| Formula | Space group | Case | Functional | Remark | Result | observed |
|---|---|---|---|---|---|---|
| CaSb2SnO6 | R3 | shear strain of +2.25% between the [1-100] and [0001] directions | DFT (r2SCAN) | doubtful | energy relative to the unstrained cell 0.522 meV/atom; shear stress 0.442 GPa | - |
| InN | P-6m2 | - | PET-OMat-S (machine-learned potential) | - | volume 14 Å³ per atom | InN (P63mc): volume 15.39 Å³/atom (diffraction) |
| Zr2SnPtS8 | P3m1 | - | HLE17 | - | hole mass (harmonic mean over directions) 3.296 m_e | - |
| Ag4Al3 | Immm | - | LDA (VWN) | - | density of states within about 0.4 eV of the Fermi level 0.266 states/eV per atom | - |
| AgLaY | Cmcm | at the lattice parameters of MgLaY | DFT (r2SCAN) | - | density of states within about 0.2 eV of the Fermi level 1.179 states/eV per atom | - |
| Ca2Co2BSi | Immm | (100)-plane biaxial strain: -3%, cell clamped out of plane | hybrid DFT (HSE06) | without LO-TO splitting | top optical phonon 911 cm⁻¹ | - |
| Na2YSbTe4 | P2/m | - | hybrid DFT (HSE06) | - | calculated band gap 1.4 eV | - |
| MgPb4Se4S | Immm | - | DFT (r2SCAN) | - | transverse speed of sound in a polycrystal 1.991 km/s; elastic Debye temperature 219.0 K | - |
| RhCu2Mg3 | P4/mmm | - | TPSS | doubtful: it includes the strain energy of another functional's geometry | energy of formation -0.2 eV per atom | - |
| AgCdAlTe3 | Cm | - | r²SCAN+rVV10 | - | energy of formation -0.4 eV per atom | - |
| BaSeBr | Immm | - | hybrid DFT (HSE06) | - | calculated band gap 2.6 eV | - |
| La4YSi2O12 | Cm | - | WC | - | density of states within about 0.4 eV of the Fermi level 0.556 states/eV per atom | - |
| AgAl3As2Se2 | P-4m2 | - | PET-OMAD-S (machine-learned potential) | - | bulk modulus 64 GPa | - |
| Rb2ZrCl2I4 | C2/m | under biaxial strain of +1.5% in the (001) plane | DFT (r2SCAN) | - | volume 40 Å³ per atom | - |
| Ba4AuZn | P4/mmm | - | PET-OMat-S (machine-learned potential) | - | bulk modulus 16 GPa | - |
| CdHg2ZnTe4 | Pmm2 | - | DFT (r2SCAN) | - | mean electron mass 0.03 electron masses | - |